Calculated properties

Formula & Symmetry & Case & Method & Refractive index at 589 nm with excitons & measured \\
\hline
rhombohedral MgZnO2 & R3m & (10-10) in-plane biaxial strain of +3.6% & G0W0+BSE & 1.993 & - \\
Ba3SrO4 & Pm-3m & +3% shear strain between [110] and [001] & HSE06+BSE & 2.074 & - \\
zincblende aluminum nitride & - & (001) in-plane biaxial strain of +2% & G0W0+BSE & 2.277 & unstrained AlN (P63mc): refractive index 2.154 (at 589 nm) \\
TeO3 & R-3c & - & G0W0+BSE & 2.077 & - \\
h-MgO & P63/mmc & at 2 GPa & HSE06+BSE & 1.790 & MgO (periclase, Fm-3m) at ambient pressure: refractive index 1.74 (visible light) \\
tetragonal Mg4O3S & I-42m & at 12 GPa & HSE06+BSE & 2.028 & - \\
quicklime & - & +1.8% shear, axes [110] and [001] & HSE06+BSE & 2.056 & unstrained CaO (Fm-3m): refractive index 1.837 (at 600 nm) \\
Na3TeF & Pm-3m & -2.4% biaxial strain in the (001) plane & HSE06+BSE & 2.366 & - \\